First-principles data

Ca2Pt in No. 62; r2SCAN, from the optical spectrum; plasma energy of the free electrons: 2.83 eV
lithium thiocyanate in No. 59; r2SCAN+rVV10; formation energy: -0.4 eV per atom
Ca2BeSiS in No. 166; r²SCAN; formation energy: -1.2 eV per atom
Nb5B8Cl2 in No. 71; r2SCAN+rVV10; spin polarisation of the current, negative for the minority spin: 0.0 %; root-mean-square Fermi velocity: 5.58 10⁵ m/s; lowest plasma frequency of any direction: 0.62 eV; resistivity times mean free path: 13.7 10⁻¹⁶ Ω m²; resistivity times mean free path, along the best axis: 8.3 10⁻¹⁶ Ω m²; resistivity times mean free path, along the worst axis: 576.8 10⁻¹⁶ Ω m²
sodium disulfide in No. 25; r²SCAN; formation energy: -0.9 eV per atom; vs measured: Na2S2 (P-62m): formation enthalpy = -94.9 kcal/mol (298 K)
KBaNbO4 in No. 129; r²SCAN; magnetic moment: 0.0 μB per atom
LuSCl in No. 60; r2SCAN+rVV10; formation energy: -2.4 eV per atom
Pd3BeH in No. 123; phonons alone in r2SCAN, at 300 K; mean free path of electrons at 300 K in r2SCAN: 10.6 nm
LiAgI2 in No. 122; r2SCAN+rVV10; magnetic moment: 0.0 μB per atom
LiAlSnTe4 in I-4; HSE; calculated least direct gap: 1.72 eV
LaAlGeH in P4/nmm; GGA-PBEsol; calculated band gap: 0.0 eV
delafossite AgScO2 in R-3m; r²SCAN; density: 5.55 g/cm³
Sr2TlN in No. 63; r²SCAN; share of sunlight that a flat surface absorbs: 53 %; plasmonic quality −ε1/ε2 at 633 nm: 0.00; reflectance at 633 nm: 43 %; transmittance of daylight through a film 10 nm thick: 48 %
Cd3SCl4 in No. 164; the Bethe-Salpeter equation (on r2SCAN's bands); binding energy of the lowest singlet exciton by the Bethe-Salpeter equation: 0.334 eV; height of the first bright exciton above the lowest singlet: 0.000 meV; total oscillator strength of the first bright exciton: 1.02 per nm³
ZrTa3C4 in No. 123; linear response in PBEsol; electron-phonon coupling λ: 0.73
PdSnTe in No. 216; r²SCAN; formation energy: -0.3 eV per atom
calcium tungstate in No. 13; a learned potential, Reuss's bound at 300 K, on a structure that the potential relaxed and DFT didn't; Reuss bulk modulus at 300 K by a learned potential: 63.9 GPa; vs measured: CaWO4 (scheelite, I41/a): bulk modulus = 74 GPa (powder, ADXRD in diamond-anvil cell)
BaPb(CO3)2 in Pm; DD-r2SCANH with spin-orbit coupling; calculated band gap: 6.7 eV
SrAu2 in No. 191; GGA-PBEsol; volume: 25 Å³ per atom; vs measured: SrAu2 (Imma): volume = 24.15 Å³/atom (diffraction)
RbCd2 in Imma; LDA; density: 5.72 g/cm³; states at Fermi level: 0.56 per eV per atom
ThTeS in No. 62; an independent-particle absorption spectrum (r2SCAN+rVV10, shifted to HSE06's gap); photon energy at which absorption reaches 1 per μm: 1.76 eV; electronic permittivity by independent particles: 10.65; spread of the onset of absorption between polarisations: 0.16 eV; calculated height of the onset of absorption above the band gap: 1.05 eV
Li7Ba2Au in No. 38; GGA-PBEsol; formation energy: -0.1 eV per atom
LuMg6Ga2 in P4/mmm; a learned potential, which relaxed it where DFT didn't; volume, as a learned potential alone relaxes it: 21.54 Å³ per atom; formation energy, as a learned potential alone relaxes it: -0.136 eV per atom; energy above rivals, as a learned potential alone relaxes it: 73 meV per atom
calcium metaborate in No. 5; HSE; calculated least direct gap: 7.19 eV